r2SCAN meta-GGA gives TlTa8W6Si14N35 [P-6, #174] a modulus of rigidity of 53 GPa and a Young's modulus of elasticity of 134 GPa. r²SCAN+rVV10 predicts that NaCa3MnMo3O16 [P-4, #81] has a modulus of rigidity of 35 GPa and a Young's modulus of elasticity of 91 GPa. r²SCAN+U, with faces that a learned potential relaxed and DFT didn't predicts that KCo2O4 [Pmmn] has an E_f (5 nm NP, from slabs relaxed by MLIP, not DFT) of -1.242 eV/atom. r2SCAN meta-GGA gives a neutral Hf vacancy in Hf2Sn [C2/m] a change in net magnetic moment per vacancy of 0.00 μ_B. r2SCAN meta-GGA gives Sc2BiSb(10-14) [R-3m, #166] a surface energy per unit area of 0.56 J m⁻². r2SCAN meta-GGA gives YNi4Zn [P6222, #180] a mean atomic volume of 13.7 A^3/atom. r2SCAN meta-GGA predicts that Ti2CO(0001) [R-3m, #166] has a vacuum work function of 4.64 eV. r2SCAN meta-GGA gives Ba2C3(1 1 0) [Pnnm, #58] an ionization potential (IP) of 1.87 eV. r2SCAN meta-GGA predicts that MgF2 [P-31m, #162] has a mean atomic volume of 10.7 A^3/atom. Experiment gives MgF2 (P42/mnm) a volume of 10.88 Å³/atom (diffraction). r2SCAN meta-GGA predicts that BaHgSe2 [Cmc21, #36] has a magnetic moment of 0.00 μ_B/atom. r2SCAN meta-GGA predicts that K2Nb3S6(0001) [P63/mcm, #193] has a surface energy per unit area of 0.39 J m⁻². r2SCAN meta-GGA predicts that Na13Nb4O17 [P-1] has a formation energy from the elements of -2.34 eV/atom.